First-principles data

[RPBE] TaMnAl6 in P4/mmm, (112) surface, slab: large: ΔE_H (RPBE) = -0.39 eV
[DFT (r2SCAN)] Hf15MoC16 in #229, molybdenum dissolved at low concentration: dissolution energy of the dopant = 0.09 eV, enthalpy of solution of the dopant at saturation = 0.48 eV, dopant relaxation volume = -5.6 Å^3, vacancy–solute binding energy E_b = 0.45 eV
[DFT (r2SCAN)] RaSr2(O2)3 in #15: density = 5.87 g/cc, E_hull (compound itself excluded from the hull) = 25 meV atom⁻¹, cohesive energy = 4.48 eV/atom
[band alignment (HSE06, as a correction to r2SCAN)] Sr2HfSiO6 in Fm-3m, (100) surface (remark: from the mean of two faces 2.3 eV apart; about 0.9 eV more on a face of like energy): HSE06 hole injection barrier from GaN = -0.74 eV, limiting band-offset barrier for carriers from GaN at the most stable face (HSE06) = -0.74 eV
[r2SCAN+U] Ca2MgFe(CO3)4 in P-1: modulus of elasticity in shear = 35 GPa, Young's modulus = 95 GPa
[DFT (r2SCAN)] Co18Ni14IrCu11 in R3m: E_f = 0.01 eV/atom
[r2SCAN+rVV10] PbCr2Sn3O8(PO4)4 in #1: mean atomic volume = 14.2 Å3/atom
[DFT (r2SCAN)] Cs2Hf9N12 in #12: mean atomic volume = 14.9 Å3/atom
[DFT (r2SCAN)] Sc11Ti13N22 in C2/m: mean atomic volume = 10.7 Å3/atom
[DFT (r2SCAN)] BaSr3Ti2Ge2O12 in P4/mmm: mean atomic volume = 11.7 Å3/atom
[hybrid DFT (HSE06)] TiO(SO4) in Pnma: calculated band gap = 3.77 eV
[DFT (r2SCAN)] LaW6N9 in #189: mean atomic volume = 12.1 Å3/atom
[DFT (r2SCAN)] CmHf6TaO16 in #1: E_f = -3.66 eV/atom
[DFT (r2SCAN)] Sr5W3O14 in #41: density = 6.39 g/cc, E_hull (compound itself excluded from the hull) = 65 meV atom⁻¹, cohesive energy = 6.18 eV/atom
[DFT (r2SCAN)] Cu2MgTe2 in P-3m1: modulus of elasticity in shear = 24 GPa, Young's modulus = 63 GPa
[r2SCAN+U] Ca14Ti13H4O38 in Pm: bulk modulus B = 152 GPa
[r2SCAN+rVV10] LiAl2Te4 in #164: net spin moment = 0.00 μB/atom
[DFT (r2SCAN)] Ba2In2O5 in I4122, (100) surface: surface energy σ = 0.87 J/m²
[hybrid DFT (HSE06)] alpha-NaFeO2-type SrHfN2: mean atomic volume = 14.2 Å3/atom
[r2SCAN+rVV10] MgZnBeTe3 in Cc: calculated band gap = 2.61 eV
[HSEsol] K7Ba8Nb8(SH)S31 in #1: calculated band gap = 2.79 eV
[hybrid DFT (HSE06)] Bi2O3 in #205: mean atomic volume = 18.8 Å3/atom [experiment: Bi2O3 (P-421c): volume 16.91 Å³/atom (diffraction)]
[r2SCAN+rVV10] Sc29S35 in R-3: weighted surface energy of the Wulff shape = 0.64 J/m², fraction of the Wulff shape covered by the predominant {hkl} family = 46 %, flatness of the minimum-surface-energy crystal shape = 2.18, elongation of the Wulff shape = 1, degree of sphericity of the equilibrium crystal habit = 0.79, energy of formation of a 5 nm nanocrystal = -2.040 eV/atom
[DFT (r2SCAN)] Tm3Ni6Ge2 in #229: mean atomic volume = 15.0 Å3/atom
[DFT (r2SCAN)] 2H-WS2 in P63/mmc, neutral S vacancy, S-rich: formation enthalpy = 3.11 eV
[r2SCAN+rVV10] Pr3RhTe4 in #160 (remark: 4f moments left out): net spin moment = 0.00 μB/atom
[r2SCAN+rVV10] NaHg2AlTe4 in #121, face: (0 0 1) (remark: with most of the surface rearranged): weighted surface energy of the Wulff shape = 0.26 J/m², fraction of the Wulff shape covered by the predominant {hkl} family = 48 %, flatness of the minimum-surface-energy crystal shape = 1.37, elongation of the Wulff shape = 1, degree of sphericity of the equilibrium crystal habit = 0.90, energy of formation of a 5 nm nanocrystal = -0.387 eV/atom
[DFT (r2SCAN)] PbMg8Si7F48 in P1, (110) surface: surface energy σ = 0.36 J/m²
[r2SCAN+rVV10] ordered Ge0.25Si0.75 in #51: modulus of elasticity in shear = 65 GPa, Young's modulus = 159 GPa
[DFT (r2SCAN)] CaAl4 in #139, (110) surface plane: vacuum work function = 3.92 eV
[DFT (r2SCAN)] orthorhombic Mn2B in #70, (013) surface plane, slab: large: H adsorption energy (r2SCAN) = -0.37 eV, Cl adsorption energy (r2SCAN) = -1.41 eV, r²SCAN adsorption energy difference ΔE_H* − ΔE_Cl* = 1.04 eV
[DFT (r2SCAN)] Y2ThNi2 in #71, (013) surface plane, without spin polarization: vacuum work function = 3.21 eV